Simulation summary

RhZn7 (Fm-3m) was studied in MACE-MPA-0 (machine-learned potential), where its enthalpy of formation equals -0.2 eV per atom.

Within rev-vdW-DF2, Sn2N2BrI (Pmm2) (remark: doubtful) is found to have a reciprocal of the direction-averaged inverse hole effective mass of 0.484 m_0.

C$_8$H$_6$N$_2$O$_2$Te$_4$ (P-1, no. 2) (+2% isotropic strain within the (010) plane) was studied in v2-sregTM (remark: doubtful: the gap is so narrow that the bands may be crossed or inverted), where its computed bandgap equals 0.1 eV.

Within vdW-DF-cx, cubic LaCuO$_3$ is found to have a DOS near E$_F$ (about ±0.2 eV) of 0.228 states/eV per atom.

Nb$_2$MoNi (P4/mmm, no. 123) was studied in MACE-MPA-0 (machine-learned potential), where its G$_{VRH}$ equals 51.48 GPa, its aggregate Young's modulus Y (VRH) equals 141.5 GPa, its elastic tensor component C$_{11}$ equals 283.7 GPa, its elastic tensor component C$_{12}$ equals 150.2 GPa, its elastic tensor component C$_{13}$ equals 140.2 GPa and its elastic tensor component C$_{33}$ equals 260.4 GPa.

W$_6$CoPtNi$_4$ (Amm2, no. 38) was studied in OFR2, where its computed bandgap equals 0.0 eV.

C$_{12}$H$_4$Cl$_4$S$_4$ (P2$_1$/c, no. 14) (pressure: 3 GPa) was studied in DFT (LDA) (remark: doubtful), where its electron band mass equals 7.56 m_0.

Within WC, HfFeGe (P6$_3$/mmc, no. 194) is found to have a computed bandgap of 0.0 eV.

Within DFT-PBEsol, 1T-VSe$_2$ (pressure: 1 GPa) is found to have a net spin moment of 0.2 Bohr magnetons per atom.

Sc$_2$AsSb (P4/mmm, no. 123) (ordered, space group P2/m, 67% unlike pairs) was studied in MACE-MPA-0 (machine-learned potential), where its total energy with respect to the R-3m-ordered phase equals 51.69 meV per atom.

C$_{10}$H$_8$I$_2$N$_2$Pt (C2/c, no. 15) (pressure: 2 GPa) was studied in HLE17, where its computed min. direct gap equals 1.778 eV.

Within evGW@r2SCAN, SiSn (I-4, no. 82) is found to have a computed min. direct gap of 1.546 eV.

gray Se was studied in DFT (LDA) (remark: doubtful: it relaxed to a cell whose proportions differ from the given one's by over 8%; without LO-TO splitting), where its highest optical phonon frequency at Γ equals 198 cm^-1. As measured, Se (P3121) has a highest zone-centre phonon of 237 cm⁻¹ (Raman-active A1 mode).

RuAsP (P2/m, no. 10) was studied in DFT (r2SCAN), where its V/N equals 16 Å³ per atom.

NbMoCo (P3m1, no. 156) was studied in DFT (r2SCAN), where its density equals 9.056 g cm⁻³, its mean distance to the closest neighbouring atom equals 2.687 Å, its lattice constant a equals 2.745 Å, its lattice parameter c equals 6.964 Å and its mean distance between the niobium site and the 12 closest atoms equals 2.817 Å.

Within DFT-PBEsol, chalcopyrite CdSiAs$_2$ (+1% uniaxial deformation along [001]) is found to have an electron band mass of 0.05 m_0.